Calculated properties

Within HSE06 hybrid DFT, trigonal Zr₂Nb₃CrN₆ in P3m1, No. 156 (remark: doubtful: it includes the strain energy of another functional's geometry) is found to have a formation energy of -1.2 eV per atom.
Within PET-OMat-S (machine-learned potential), CuRuAl2 in P4/mmm is found to have a formation energy of -0.5 eV per atom.
Within DD-RSH-CAM, orthorhombic Rb₂GeSb₂ in Ibam, No. 72 is found to have a computed smallest valence-to-conduction band gap at the same k-point of 1.369 eV.
monoclinic Cu₂HgPbSe₂Te₂ in C2, No. 5 was studied in r2SCAN meta-GGA, where its density of states N(E) averaged over approximately E_F ± 0.2 eV equals 0.244 states/eV per atom.
NaCl-type HgO (initially in the B1 phase) was studied in DFT-LDA, where its density of states N(E) averaged over approximately E_F ± 0.2 eV equals 0.377 states/eV per atom and its mean carrier speed at the Fermi energy equals 3.302 10⁵ m/s.
Within HSE06 hybrid DFT, trigonal YTaN₂O in P3₂21, No. 154 is found to have a computed smallest valence-to-conduction band gap at the same k-point of 2.975 eV. In the lab, YTaN2O (alloy, Pnma) shows a band gap of 2.1 eV (diffuse reflectance).
Within GFN1-xTB (tight binding), trigonal W₄S₂Se₅Te in P3m1, No. 156 is found to have a V/N of 18 Å^3/atom.
Within SCAN+rVV10, orthorhombic Sc₂Zn₃Si in Fmmm, No. 69 is found to have a density of states N(E) averaged over approximately E_F ± 0.4 eV of 0.508 states/eV per atom.